Simulation summary

## Hf4AsGeN2 (P-6m2)
GGA-PBEsol results
bulk modulus B: 187 GPa

## GeSe (Cmcm), with the lattice vectors of GeTe
r2SCAN+rVV10 results
mean nearest-neighbour distance: 2.451 Å
avg. NN distance at the Se site (2 neighbors): 2.451 Å

## Sr2Ag2AsPO8 (Amm2), +1% axial strain in the [010] direction
r²SCAN results
longest Ag–neighbour distance in the first coordination sphere: 2.557 Å
mean ε_trans: -0.270 %

## ordered Sn0.125Ge0.125Si0.75 (Pmm2), shear strain of +4.5% between the [010] and [001] directions
GLLB-SC results
computed energy gap: 0.45 eV

## ordered Ba0.5Sr0.5F (R-3m), +3% isotropic strain within the (0001) plane
BLYP results
minimum optical phonon frequency ω_min at the Γ point (imaginary modes negative): 63.15 cm-1

## Ba3PCl3 (Pm-3m)
PET-OMAD-S (machine-learned potential) results
longitudinal acoustic velocity (polycrystalline average): 3.873 km/s
polycrystalline transverse sound velocity: 2.215 km/s
elastic Debye temperature θD: 221.8 K

## fluorite-type MgF2 (Fm-3m)
DFT-LDA results
volume per atom: 9.5 Å3/atom
experiment: MgF2 (P42/mnm): volume 10.73 Å³/atom (diffraction)

## SrBaO4 (C2), on the lattice of SrCaO4
vdW-DF2 results
computed energy gap: 2.73 eV